Simulation summary

Measurements on CuBr (F-43m) find a formation enthalpy of -104 kJ/mol (298 K). According to HSE06+D3, CuBr (No. 180) has a heat of formation of -0.34 eV atom⁻¹.

At the DFT (r2SCAN) level, Tl2Mg12Zn12Te13Se13(10-14) surface (No. 146) shows a γ_surf of 0.40 J/m2.

Experiment gives HfS2 (P-3m1) a density of 6.03 g/cm³. According to r2SCAN+rVV10, 1T-HfS2 (P-3m1) (no spin) has a density of 6.02 g/cm³ and an E_coh of 6.10 eV atom⁻¹.

According to r2SCAN+rVV10, HfSnO4 (No. 30) has a mean atomic volume of 12.0 Å³ per atom.

According to DFT (r2SCAN), the (100) surface of BaTa2O6 (Fm-3m) has a γ_surf of 1.11 J/m2.

According to DFT (r2SCAN), Ta30N49 (No. 8) has a mean atomic volume of 12.9 Å³ per atom.

According to hybrid DFT (HSE06), Sr2LaAlO5 (No. 69) has a heat of formation of -3.12 eV atom⁻¹.

At the r2SCAN+rVV10 level, InSbO2F4(100) surface (No. 13) shows a semilocal ionisation potential IP = E_vac − EV of 8.90 eV and an electron affinity χ from a semilocal functional of 6.84 eV.

As measured, CaTiO3 (Pnma) has a density of 4.03 g/cm³ (perovskite, 293 K). According to r2SCAN+U, orthorhombic CaTiO3 has a density of 4.04 g/cm³ and a ΔE vs. competing phases of -31 meV per atom.

At the DFT (r2SCAN) level, ZrPtGe (No. 62) shows a heat of formation of -1.07 eV atom⁻¹.

When Pt5Ga3 (Cmmm) is measured, the volume is 14.74 Å³/atom (diffraction). According to DFT (LDA), Pt5Ga3 (No. 65) (compare: mixture) has a V0 (LDA) of 14.37 Å³ per atom and a LDA formation energy of -0.571 eV atom⁻¹.

According to r2SCAN+rVV10, BiInS3 (No. 11) has a mean atomic volume of 24.8 Å³ per atom.

According to DFT (r2SCAN), Ta3WNi2(100) surface (No. 42) (no spin) has an E_vac − EF of 4.34 eV.

According to DFT (r2SCAN), Mn4ScN5 (No. 71) has a heat of formation of -0.88 eV atom⁻¹.

At the r2SCAN+rVV10 level, LiMgRhSn (No. 216) shows a density of 6.55 g/cm³, a ΔE vs. competing phases of -7 meV per atom, an E_coh of 3.73 eV atom⁻¹ and a total density of states (TDOS) at EF of 0.39 per eV per atom.

According to r2SCAN+U, Ca4Ni3V(P2O7)4 (No. 1) has a mean atomic volume of 11.4 Å³ per atom.

At the a fit to the RPA's screening (on r2SCAN's bands) level, LiAg2SbS4 (No. 82) shows a range-separation parameter μ of 1.22 Å⁻¹.

According to r2SCAN+rVV10, TlTbS2 (No. 166) has a density of 6.85 g/cm³ and a ΔE vs. competing phases of -29 meV per atom.

At the DFT (r2SCAN) level, Mg3SeS2 (No. 71) shows a heat of formation of -1.60 eV atom⁻¹.

At the DFT (r2SCAN) level, TiPd12(310) surface (No. 204) shows an E_vac − EF of 4.93 eV.

In the lab, InPO4 (orthorhombic, Cmcm) shows a band gap of 4.5 eV. At the hybrid DFT (HSE06) level, InPO4 (No. 74) shows a calculated energy band gap of 5.14 eV.

At the HSE06 (on a learned potential's structures, which DFT didn't relax again where its forces were small, with any size correction from that potential's own relaxations, and in HSE06's lattice) level, LuPaZrO6 (No. 15) (ion: O, by: vacancy, directions: 3) shows an O vacancy migration barrier for 3D diffusion (HSE06) of 0.57 eV.

According to hybrid DFT (HSE06), SrCu16Be7Ge7SiSe32 (No. 111) has a mean atomic volume of 21.0 Å³ per atom.

At the DFT (r2SCAN) level, Y3Pd2 (No. 148) (elements: metals) (remark: another defect is cheaper) shows a minimum anti-site pair energy of 1.65 eV.

According to DFT (r2SCAN), HfSiAs(011) surface (No. 62) has an E_vac − EF of 4.82 eV.

According to DFT (r2SCAN), Ti2TcAl (No. 123) has a mean atomic volume of 15.5 Å³ per atom.

According to DFT (r2SCAN), Li3Pr8CuTa4O24 (No. 2) (remark: 4f moments left out) has a net spin moment of 0.00 Bohr magnetons per atom.

At the G0W0@r2SCAN level, Li2CaOS (No. 194) shows a calculated Eg,dir − Eg (G0W0, no excitonic effects) of 0.00 eV.

According to hybrid DFT (HSE06), TiSi2O6 (No. 72) has a heat of formation of -2.99 eV atom⁻¹.

At the r2SCAN+rVV10 level, Ba2Ta2O7 (Cmcm) shows a density of 7.76 g/cm³, a ΔE vs. competing phases of 20 meV per atom and an E_coh of 7.05 eV atom⁻¹.

At the the study of a defect (r2SCAN, against HSE06's band edges, with one trapped carrier's self-interaction removed) level, Ca on Y's site in Ba3Y4O9 (R3) shows a defect formation energy at mid-gap under the most favorable growth conditions of -0.29 eV.

At the DFT (r2SCAN) level, W2ReRh3 (No. 51) shows an average energy of a set of vacancies of 3.08 eV.